First-principles data

* Ca<sub>4</sub>Rh<sub>2</sub>Zn<sub>3</sub> in C2/m: r2SCAN meta-GGA volume 23 Å³ per atom
* W<sub>2</sub>Ru<sub>5</sub>Co in Amm2, neutral missing cobalt atom (VCo), 32-atom cell: r2SCAN meta-GGA mean outward shift of the defect site's first shell of neighbours 0.002 Å, largest shift of a host atom 0.052 Å
* CaNi<sub>4</sub>B in P6/mmm: DFT (PBEsol) density of states within about 0.4 eV of the Fermi level 0.921 states/eV per atom
* Co2AgAl in P-6m2, (11-20) surface, 6.7 Å film: HSE06 hybrid DFT calculated band gap 0.0 eV
* AgAlTe<sub>2</sub> in P-4m2: optPBE-vdW calculated band gap 0.5 eV [expt.: AgAlTe2 (I-42d): band gap = 2.27 eV (300 K, room-temperature measurement quoted from Tell et al.)]
* InGa<sub>5</sub>Al<sub>2</sub>N<sub>8</sub> in P3m1: DD-r2SCANH calculated widest gap near the Fermi level 2.906 eV, calculated gap between filled and empty levels 2.906 eV
* Ca<sub>2</sub>MgZn<sub>3</sub> in P6<sub>3</sub>/mmc, neutral missing magnesium atom (VMg), 36-atom cell, from the pure elements: SOGGA11 (remark: doubtful: it includes the strain energy of another functional's geometry) formation energy 0.8 eV
* body-centered cubic Na, substitutional bismuth (BiNa), 1 in 32: optB86b-vdW (remark: doubtful: the k-mesh, or the interpolation on it, may be too coarse) density of states within about 0.4 eV of the Fermi level 0.493 states/eV per atom
* Mg2IrZn2 in C2/c, (110) surface, 8.5 Å film: r2SCAN+D3(BJ) work function 3.7 eV
* AlBi2Se4 in Pbam: DFT (PBEsol) density 7.176 g/cm³, mean distance to the nearest neighbour 2.648 Å, lattice constant a 7.417 Å, lattice constant b 12.60 Å, lattice constant c 3.769 Å, mean distance from Al to its 6 nearest neighbours 2.577 Å
* TiMnRhGe in F-43m, (110) surface plane, 10.5 Å film: DFT (PBEsol) surface energy 2.2 J/m²
* Sr<sub>2</sub>N<sub>2</sub>Cl in C2/c, (010) surface plane, 8.1 Å film: r2SCAN meta-GGA electron affinity 1.3 eV
* ZrSe<sub>2</sub>I<sub>2</sub> in C2/m, freestanding sheet, 1 layer: r2SCAN+D3(BJ) formation energy -1.1 eV per atom
* hP16-WB<sub>3</sub>, neutral interstitial nitrogen (N<sub>i</sub>), 48-atom cell: DFT (PBEsol) density of states within about 0.4 eV of the Fermi level 0.159 states/eV per atom
* kesterite BeCu<sub>2</sub>SnSe<sub>4</sub>, gallium replacing tin (GaSn), 1 in 4: DFT (PBEsol) substitution energy -0.5 eV
* PbCdBr<sub>2</sub>I<sub>2</sub> in C2/m, neutral missing lead atom (VPb), 36-atom cell: r2SCAN meta-GGA (remark: doubtful: the moment doesn't fit the electron count, so bands are partly filled on this k-mesh) net spin moment of the cell 0.985 μB, largest spin moment on one atom 0.054 μB